CaNb2O6 (C2/m), +1% biaxial strain in the (001) plane by BEEF-vdW -> V/N 14.5 Å³/atom; vs experimental value: unstrained CaNb2O6 (Pbcn): volume = 12.41 Å³/atom (diffraction)